KLaTi2O6 [Amm2] by PBEsol+U -> V/N 12.0 A^3/atom
WN2 [P63/mmc], -2.4% uniaxial strain along [0001] by DFT (PBE) -> V/N 9.6 A^3/atom [experiment: unstrained WN2 (R-3m): volume = 13.18 Å³/atom (diffraction)]
TiSiO4 [Cmmm], -2% biaxial strain in the (001) plane by MACE-MPA-0+D3(BJ) (machine-learned potential) -> V/N 8.9 A^3/atom
Pd4Se3S5 [R3], -1.6% biaxial strain in the (0001) plane by DFT (PBEsol) -> V/N 17.5 A^3/atom
Co-Sn compound Co7Sn4 [P-6m2] by DFT (PBE) -> V/N 14.7 A^3/atom
Sc2BN3 [I4/mmm] by WC -> V/N 10.3 A^3/atom
rocksalt RbCl by MACE-MPA-0 (machine-learned potential) -> V/N 37.0 A^3/atom [experiment: volume = 35.63 Å³/atom (diffraction)]
TaNbC2 (tantalum niobium carbide) [P-6m2] by DFT (PBE) -> V/N 11.6 A^3/atom
Cd-Zn compound Cd3Zn [Pm-3m] by DFT (PBE) -> V/N 21.0 A^3/atom
TiSi2C3 [P3m1], +3% uniaxial strain along [0001] by DFT (PBE) -> V/N 11.6 A^3/atom
W-Au compound WAu [Pm-3m] by SevenNet-l3i5 (machine-learned potential) -> V/N 17.0 A^3/atom
pyrite-type CdS2 [Pa-3] by PET-MAD-S 1.6 (machine-learned potential) -> V/N 21.3 A^3/atom
TlGaPAs [P3m1], -2% uniaxial strain along [0001] by DFT (PBEsol) -> V/N 24.6 A^3/atom
H2CdGeO4 [Pm], +0.5% biaxial strain in the (001) plane by MACE-MPA-0 (machine-learned potential) -> V/N 9.5 A^3/atom
NiAs-type PbPt by r2SCAN meta-GGA -> V/N 22.3 A^3/atom [experiment: volume = 21.49 Å³/atom (diffraction)]
MoCSi [I4mm], +2% biaxial strain in the (001) plane by PET-MAD-S 1.6 (machine-learned potential) -> V/N 12.7 A^3/atom
In5GaP6 [P3m1], +0.75% uniaxial strain along [0001] by PET-OMat-S+D3(BJ) (machine-learned potential) -> V/N 24.8 A^3/atom
In [Im-3m] by PET-MAD-S 1.6 (machine-learned potential) -> V/N 26.4 A^3/atom [experiment: In (I4/mmm): volume = 26.14 Å³/atom (diffraction)]
NbNi3 [Pmmn], -1.2% biaxial strain in the (010) plane by DFT (PBEsol) -> V/N 11.7 A^3/atom [experiment: unstrained NbNi3 (Pmmn): volume = 12.32 Å³/atom (diffraction)]
HfPbO2S [Pmm2], at 12 GPa by DFT (PBE) -> V/N 16.2 A^3/atom
AlIn4NAs4 [Cm] by SevenNet-l3i5 (machine-learned potential) -> V/N 24.4 A^3/atom
KFeF3 [Pm-3m] by DFT (PBEsol) (remark: not the ground state) -> V/N 13.6 A^3/atom [experiment: volume = 13.98 Å³/atom (diffraction)]
Bi2Au2PNCl2 [R3m] by vdW-DF-C09 -> V/N 23.0 A^3/atom
Ge5C7 [P3m1] by GFN1-xTB (tight binding) -> V/N 11.7 A^3/atom
Mo-Pb compound MoPb2 [P6222] by SevenNet-l3i5 (machine-learned potential) (remark: doubtful: it relaxed to a cell whose proportions differ from the given one's by over 8%) -> V/N 23.6 A^3/atom
InGa2As3 (indium gallium arsenide) [Imm2] by PET-OMat-S (machine-learned potential) -> V/N 25.7 A^3/atom
TiO2 (titanium oxide) [P3221] by SevenNet-0 (machine-learned potential) -> V/N 20.1 A^3/atom [experiment: TiO2 (P42/mnm): volume = 10.41 Å³/atom (diffraction)]
Hf2Zr2NbN5 (hafnium zirconium niobium nitride) [R3m], -1.5% biaxial strain in the (0001) plane by SevenNet-0 (machine-learned potential) -> V/N 11.7 A^3/atom
YNbO4 (yttrium niobium oxide) [P-4m2] by DFT (PBEsol) -> V/N 11.3 A^3/atom [experiment: YNbO4 (C2/c): volume = 12.22 Å³/atom (diffraction)]
LuFeGe (lutetium iron germanide) [Pnma] by DFT (PBE) -> V/N 17.1 A^3/atom
HfSi5N8 [R-3m] by MACE-MPA-0+D3(BJ) (machine-learned potential) -> V/N 9.1 A^3/atom
Pb2MgSSe2 [Immm], +1% biaxial strain in the (010) plane by DFT (PBEsol) -> V/N 25.5 A^3/atom